Simulation summary

1. Cd4ZnS3Se2 (R3m): r2SCAN formation energy from the elements -0.81 eV per atom
2. SrBiO$_3$ (R3): PBEsol formation energy from the elements -1.87 eV per atom
3. Zr$_2$GaC (R3m): HSE06 formation energy from the elements -0.85 eV per atom
4. RuAl7 (Pmmm): HSE06 formation energy from the elements -0.22 eV per atom
5. ordered LiMgSb$_{0.5}$As$_{0.5}$ (P4mm): r2SCAN formation energy from the elements -0.68 eV per atom
6. ordered Ag$_2$ZnSiSe$_{1.5}$S$_{2.5}$ (P1): PBEsol formation energy from the elements -0.44 eV per atom
7. ZnAsP (I212121): MACE-MPA-0 (machine-learned potential) formation energy from the elements -0.05 eV per atom
8. ordered Ga$_{0.25}$Al$_{0.75}$ (Cmmm): r2SCAN+SOC formation energy from the elements 0.05 eV per atom
9. RbLiZnO$_2$ (C2/m): r2SCAN formation energy from the elements -1.68 eV per atom
10. PdCuAsO (P4/nmm): HSE06 formation energy from the elements -0.20 eV per atom
11. W$_4$SiC$_2$P (P$\bar{6}$m2): PET-OMAD-S (machine-learned potential) formation energy from the elements -0.02 eV per atom
12. HgO (P3$_2$21): RPA@r2SCAN formation energy from the elements -0.40 eV per atom [experimental value: formation enthalpy = -21.4 kcal/mol, or -0.464 eV/atom (hexagonal, 298 K)]
13. ordered Ga$_{0.5}$Al$_{0.5}$BP$_2$ (Amm2): MACE-MPA-0+D3(BJ) (machine-learned potential) formation energy from the elements -0.22 eV per atom
14. Rb2LaBiS4 (P2/m): HSE06 formation energy from the elements -1.44 eV per atom
15. W$_6$PbGe$_2$P$_3$ (Cmm2): r2SCAN+rVV10 formation energy from the elements 0.12 eV per atom
16. RbHgAuS2 (Cmme): PBEsol formation energy from the elements -0.51 eV per atom
17. ordered Cs$_{0.5}$K$_{0.5}$ZnP (P$\bar{3}$m1): PBEsol formation energy from the elements -0.43 eV per atom
18. Mg2PtSn (P63/mmc): r2SCAN+D3(BJ)-ATM formation energy from the elements -0.61 eV per atom
19. HfZrSe2Te2 (P-3m1): LDA (remark: doubtful: it includes the strain energy of another functional's geometry) formation energy from the elements -1.08 eV per atom
20. Y$_3$Cd$_2$Ag (P4/mmm): LDA formation energy from the elements -0.39 eV per atom
21. Ta$_2$Al$_3$Sn (Fmmm): PET-OMat-S (machine-learned potential) formation energy from the elements 0.05 eV per atom
22. TlCuS (P4/nmm): r2SCAN+rVV10 formation energy from the elements -0.37 eV per atom [experimental value: formation enthalpy = -88.31 kJ/mol (298 K, EMF of cells with a Cu+ solid electrolyte)]
23. ordered CdS$_{0.2}$Se$_{0.4}$Te$_{0.4}$ (I4mm): r2SCAN formation energy from the elements -0.53 eV per atom
24. HfNiSi$_2$ (Pmn2$_1$): AM05 formation energy from the elements -0.70 eV per atom